First-principles data

* VTaO5 (P2_1/m, monoclinic), +2.4% equibiaxial strain in (001): PBE+D3(BJ) maximum first-shell bond length around oxygen 2.063 Å, strain along the (001) plane normal -2.185 %
* AlGaP2 (R3m, rhombohedral), +2.4% equibiaxial strain in (0001): DFT-LDA atomic volume 20.6 A^3/atom
* cubic SrTiO3 (Pm-3m), +2% uniaxial strain along [110], other dimensions held: GW (G₀W₀@PBE) theoretical minimum direct band gap 3.554 eV [measured: unstrained SrTiO3 (perovskite, Pm-3m): smallest direct gap = 3.75 eV (ellipsometry)]
* ZrMoN2 (R-3m): SevenNet-l3i5 (machine-learned potential) atomic volume 11.4 A^3/atom
* SnHfSr2O6 (P4/m, tetragonal): TPSS (remark: doubtful) electron effective mass 0.37 mₑ
* ZnPdO2 (Pmna), +1% biaxial strain in the (010) plane: DFT (PBE) maximum first-shell bond length around zinc 2.047 Å, strain along the (010) plane normal -1.585 %
* ZnCdTe2 (R3m, rhombohedral), under biaxial strain of -3.6% in the (0001) plane, other dimensions fixed: DFT (PBE) ⟨d_NN⟩ 2.669 Å, smallest first-neighbour distance of cadmium 2.768 Å, maximum first-shell bond length around cadmium 2.795 Å
* MnCuAsO4 (Pnma, orthorhombic): PBE+U a-axis lattice constant 11.17 Å, unit-cell parameter b 6.258 Å, c-axis lattice parameter 5.163 Å
* NiAs-type MoN: PW91 density of states within about 0.2 eV of the Fermi energy 0.487 states/eV per atom, mean Fermi speed 6.718 10⁵ m/s
* BN, ultrathin sheet, strained +3% along both in-plane axes: r2SCAN meta-GGA (remark: without LO-TO splitting) highest Γ-point phonon frequency 1202 cm^-1
* MoW2O9 (Cmmm, orthorhombic): DFT (PBE) atomic volume 15.3 A^3/atom
* BaHgPbSe3 (P-6), at 2 GPa: DFT (PBE) atomic volume 31.9 A^3/atom
* δ-WN (P-6m2, hexagonal): DFT (PBEsol) bulk modulus 407 GPa [measured: bulk modulus = 383 GPa]
* GaAg2 (P-62m, hexagonal): DFT (PBE) (remark: doubtful) density of states within about 0.2 eV of the Fermi energy 0.298 states/eV per atom
* low cristobalite (SiO2), under 5 GPa: DFT-LDA hole effective mass (harmonic mean over directions) 1.855 mₑ
* Hf2AgLaO6 (P4/mmm, tetragonal): MACE-MPA-0 (machine-learned potential) (remark: without LO-TO splitting) highest Γ-point phonon frequency 752 cm^-1
* B2 RuNb (Pm-3m, cubic): PW91 density of states within about 0.2 eV of the Fermi energy 1.537 states/eV per atom, mean Fermi speed 3.439 10⁵ m/s
* Mn2CaSb2 (P-3m1, trigonal), under 6 GPa: HSEsol largest on-site spin moment 4.170 μ_B [measured: Mn2CaSb2 (trigonal CaAl2Si2-type, P-3m1) at ambient pressure: ordered moment = 2.8 μB (for Mn, neutron diffraction)]
* TaTiNb2Cu4 (P4mm), at 8 GPa: r2SCAN meta-GGA atomic volume 14.2 A^3/atom
* PtTaS2Se2 (P-3m1, trigonal): PBE+D3(BJ) atomic volume 19.7 A^3/atom
* Al3Ga3As5Sb (P3m1, trigonal): HSE06+D3(BJ) theoretical energy gap 0.50 eV
* SnPtS2Se2 (P2/m): PBE+D3(BJ) atomic volume 21.6 A^3/atom
* TiSi2-type Al2Ru, -1% strain applied along the [100] axis: r2SCAN meta-GGA a-axis lattice constant 4.657 Å, unit-cell parameter b 7.991 Å, c-axis lattice parameter 8.802 Å, mass density 6.287 g/cc, ⟨d_NN⟩ 2.570 Å, smallest first-neighbour distance of ruthenium 2.570 Å [measured: Al2Ru (Fddd): a = 4.716, b = 8.011, c = 8.788 Å (powder, X-ray Rietveld refinement, on the paper's own axes); unstrained Al2Ru (Fddd): density = 6.206 g/cm³ (X-ray)]
* 4H-Ge, under biaxial strain of +3% in the (10-10) plane, other dimensions fixed: GFN1-xTB (tight binding) (remark: without LO-TO splitting) highest Γ-point phonon frequency 210 cm^-1 [measured: unstrained Ge (diamond cubic, Fd-3m): highest zone-centre phonon = 300.5 cm⁻¹ (300 K, micro-Raman spectroscopy)]
* Au2Cu2SnSb (I4mm): r2SCAN meta-GGA density of states within about 0.2 eV of the Fermi energy 0.294 states/eV per atom
* wurtzite CuCl, under biaxial strain of +1% in the (0001) plane, other dimensions fixed: GW (G₀W₀@LDA) theoretical energy gap 1.53 eV [measured: unstrained CuCl (F-43m): band gap = 3.4 eV (0 K)]
* InCu2ScO4 (C2/m, monoclinic), +0.75% strain applied along the [001] axis: PET-OMAD-S+D3(BJ) (machine-learned potential) atomic volume 12.9 A^3/atom
* GeBi2Sb2Te7 (P3m1, trigonal): rev-vdW-DF2 (remark: doubtful: the gap is so narrow that the bands may be inverted) electron effective mass 0.11 mₑ
* 2H-WSe2, under biaxial strain of +4.5% in the (0001) plane, other dimensions fixed: PBE+D3(BJ) ⟨d_NN⟩ 2.568 Å, smallest first-neighbour distance of selenium 2.568 Å, maximum first-shell bond length around selenium 2.568 Å
* Ti2SrPbO6 (Amm2, orthorhombic): DFT (PBEsol) lowest Γ-point phonon frequency excluding acoustic modes (imaginary reported as negative) 29.21 cm^-1, mean high-frequency relative permittivity 6.776, direction-averaged n(0) 2.603 [measured: Pb0.5Sr0.5TiO3 (alloy): refractive index = 2.27 (film, at 532 nm)]
* SnGeSi2O8 (Immm, orthorhombic), -2% strain applied along the [100] axis: r2SCAN meta-GGA atomic volume 9.2 A^3/atom
* VZr3N4 (Cmmm): DFT-LDA (remark: doubtful: it includes the strain energy of another functional's geometry) heat of formation -1.89 eV per atom